Simulation summary

When MgZnO2 (space group R-3m) (-0.5% biaxial strain in the (0001) plane) is calculated with LDA, the computed E_g (direct) is 3.228 eV. In the lab, MgZnO2 (alloy, P63mc) shows a band gap of 4.5 eV (film). When MgCdZn2O4 (space group Pm) is calculated with PBEsol, the computed E_g (direct) is 0.729 eV. When TiZnLa2O6 (space group R-3) (-3% biaxial strain parallel to (0001)) is calculated with HSE03, the computed E_g (direct) is 4.458 eV. Experimentally, unstrained TiZnLa2O6 (P21/c) has a band gap of 3.9 eV (powder, diffuse reflectance). When GeHf3O8 (space group P312) is calculated with PBE, the computed E_g (direct) is 4.559 eV. We ran HSE06 on Ga2AlAs2Bi (space group I-4m2) (lattice fixed to that of Ga2AlAs2Sb) and found that its computed E_g (direct) is 0.292 eV. When HfSnO4 (space group Cmmm) is calculated with rSCAN, the computed E_g (direct) is 3.015 eV. When AlGa3In2N6 (space group Cm) (-0.75% biaxial strain parallel to (100)) is calculated with PBEsol, the computed E_g (direct) is 0.607 eV. We ran PBE0@PBE on MgZn3SSe3 (space group Pm) and found that its computed E_g (direct) is 3.360 eV. We ran GW (G0W0@PBE) on AlN (space group P6_3/mmc) (+0.75% strain applied along the [11-20] axis) and found that its computed E_g (direct) is 6.639 eV. In experiments on AlN (F-43m), the smallest direct gap is 5.93 eV (film, spectroscopic ellipsometry). We ran HSE06@PBE on Nb2Ca2O7 (space group Cmc2_1) and found that its computed E_g (direct) is 5.097 eV. When Al2GaScO6 (space group R3) is calculated with HSE06, the computed E_g (direct) is 6.484 eV. We ran r²SCAN+rVV10 on ZrSrO3 (space group R3m) and found that its computed E_g (direct) is 4.366 eV. We ran HSE06 on PbSi7C8 (space group P3m1) (under 10 GPa) (remark: doubtful: the step to a band edge, which was taken from another method's bands, may not hold here) and found that its computed E_g (direct) is 1.688 eV. We ran PBE0@PBE on TaInSr2N4 (space group C2/m) and found that its computed E_g (direct) is 2.760 eV. When GaCuSe2 (space group P6_3/mmc) is calculated with PBE+D3(BJ) (remark: doubtful: the gap is so narrow that the bands may be crossed or inverted), the computed E_g (direct) is 0.257 eV. Experimentally, GaCuSe2 (chalcopyrite, I-42d) has a band gap of 1.68 eV. We ran PW91 on PtTiS4 (space group P2/m) and found that its computed E_g (direct) is 0.349 eV. When ordered InSe0.5S0.5 (space group P-6m2) (uniaxial [11-20] strain of -1.5%, laterally clamped) is calculated with HSE06, the computed E_g (direct) is 1.246 eV. We ran r2SCAN on ordered Ga0.2Al0.8Sb (space group Imm2) (+0.75% biaxial strain parallel to (100)) and found that its computed E_g (direct) is 1.449 eV. Measurements on Ga0.2Al0.8Sb (alloy, F-43m) find a band gap of 1.49 eV (300 K, cast ingot, p-type 8.6e17 to 2.8e18 cm-3, optical). We ran PBE on Ga3Al3AsP5 (space group P1) and found that its computed E_g (direct) is 1.633 eV. When MgO (space group Fm-3m) (+3% uniaxial strain along [111]) is calculated with PBE, the computed E_g (direct) is 4.179 eV. In experiments on unstrained MgO (rocksalt, Fm-3m), the band gap is 7.5 eV (direct). We ran HSE06@PBE on ZnMgGe2O6 (space group R3) (+1.5% biaxial strain parallel to (0001)) and found that its computed E_g (direct) is 4.691 eV. When clinoenstatite (MgSiO3) (space group P2_1/c) (-0.8% biaxial strain parallel to (010)) is calculated with HSEsol, the computed E_g (direct) is 6.677 eV. In the lab, unstrained MgSiO3 (enstatite, Pbca) shows a band gap of 8.8 eV (300 K, normal-incidence specular reflectance). We ran GW (G0W0@PBE) on BaTiO3 (space group Amm2) and found that its computed E_g (direct) is 4.491 eV. In experiments on BaTiO3 (tetragonal, P4mm), the smallest direct gap is 3.13 eV (single crystal, 298 K, from k^2 extrapolation, optical absorption edge). We ran PBE+D3 on ordered Mg0.75Zn0.25S (space group Cmmm) and found that its computed E_g (direct) is 1.453 eV.